First-principles data

When PdCoIn4 (space group P4/mmm) is calculated with HSE12s, the density of states within about 0.4 eV of the Fermi energy is 0.406 states/eV per atom.
We ran r2SCAN+D3(BJ)-ATM on substitutional chlorine on the oxygen site (6-fold site) in Ca<sub>4</sub>O<sub>3</sub>F<sub>2</sub> (space group C2/m) (site fraction 1/9) and found that its substitution energy is 3.51 eV.
When Cu<sub>2</sub>HgGeS<sub>3</sub>Te (space group Cm) is calculated with GGA-PBEsol (remark: doubtful: the gap is so narrow that the bands may be crossed or inverted), the theoretical bandgap is 0.02 eV.
We ran GGA-PBEsol on the neutral molybdenum vacancy (next to 8 Mo) in NbW<sub>2</sub>Mo<sub>5</sub> (space group I4/mmm) (32-atom supercell, elemental reference states) and found that its formation energy is 3.84 eV.
When Ti<sub>4</sub>Pd (101) (space group I4/mmm) (9.1-Å-thick slab) is calculated with GGA-PBEsol, the work function Φ is 3.40 eV.
When substitutional lead on the germanium site in V<sub>6</sub>AlGe (space group Pm-3) (site fraction 1/4) is calculated with r²SCAN, the substitution energy is 2.14 eV.
We ran mBEEF on Mo substituting for P in Ag3PSe4 (space group P-43n) (1 in 4) (remark: doubtful: it includes the strain energy of another functional's geometry) and found that its substitution energy is 0.29 eV.
When the (11-20) surface of NiCu5 (space group P-3m1) (5.0 Å film) is calculated with GGA-PBEsol, the surface energy γ is 2.11 J/m².
We ran r²SCAN on Ta<sub>6</sub>W<sub>5</sub>Al (001) (space group Immm) (20.5-Å-thick slab) and found that its work function Φ is 4.98 eV.
We ran SevenNet-0 (machine-learned potential) on RbKGeF<sub>6</sub> (space group P3m1) and found that its V/N is 16.3 Å3/atom.
When BaCuAs (110) (space group I4<sub>1</sub>md) (6.2-Å-thick slab) is calculated with HSE, the surface energy γ is 0.54 J/m².
We ran HSE on Ti<sub>2</sub>WRu (110) (space group P4/mmm) (6.5-Å-thick slab) and found that its work function Φ is 4.58 eV.
When HgTl (space group Pm-3m) is calculated with r2SCAN+SOC, the V/N is 27.5 Å3/atom. Measurements on it find a volume of 25.64 Å³/atom (diffraction).
We ran r2SCAN+SOC on substitutional zinc on the gold site in Pd<sub>2</sub>AuGa<sub>2</sub> (space group P4/mbm) (site fraction 1/6) (remark: doubtful: it includes the strain energy of another functional's geometry) and found that its substitution energy is 0.06 eV.
We ran GGA-PBEsol on BaMnAs<sub>2</sub>O<sub>8</sub> (space group C2/m) (remark: not the ground state) and found that its magnetic moment is 0.25 μB per atom.
When Mn<sub>2</sub>Co<sub>2</sub>SiGe (space group P-6m2) is calculated with HSE, the density of states within about 0.2 eV of the Fermi energy is 0.204 states/eV per atom, the spin polarisation near the Fermi level is 11.06 % and the highest spin magnetic moment among all atomic sites is 3.697 μ_B.